Calculated properties

Zr3S5Se in R3 by r2SCAN+rVV10 -> formation energy -1.81 eV atom⁻¹
Al2Se5 (aluminum selenide) in C2/m, external pressure of 1.5 GPa by r2SCAN+D3(BJ) -> volume 23.5 Å³ per atom
C10H8As3O6Ta in C2 by HSE06+D3 -> volume 14.0 Å³ per atom
intermetallic Ca2Ir3Sn in R-3m by HSE06 hybrid DFT (remark: doubtful: it includes the strain energy of another functional's geometry) -> formation energy -0.51 eV atom⁻¹
MoF6 (molybdenum fluoride) in Pnma, -0.75% uniaxial deformation along [001] by PET-OMat-S+D3(BJ) (machine-learned potential) -> volume 14.8 Å³ per atom; vs experiment: unstrained MoF6 (Pnma): volume = 14.21 Å³/atom (diffraction)
K3TaSeTe3 in R3m by DFT (PBEsol) -> lowest zone-center optical phonon frequency (negative if imaginary) 46.32 1/cm
Rb4CuAu3O8 in Cm by OFR2 -> calculated band gap Eg 0.81 eV
intermetallic Ir2ZnGa in Fm-3m by HSE06 hybrid DFT -> volume 13.7 Å³ per atom
intermetallic Ta5Al in C2/m, external pressure of 9 GPa by r2SCAN+SOC -> D(E) averaged from about 0.2 eV below to about 0.2 eV above EF 0.750 states/eV per atom
CeRhCoSnSi in Imm2 by DFT (PBEsol) -> volume 17.8 Å³ per atom
AgGaTe2 (silver gallium telluride) in I4/mcm by TPSS -> D(E) averaged from about 0.2 eV below to about 0.2 eV above EF 0.180 states/eV per atom
CaFe2Si2 in I4/mmm by SOGGA11 -> net magnetization 0.22 μ_B/atom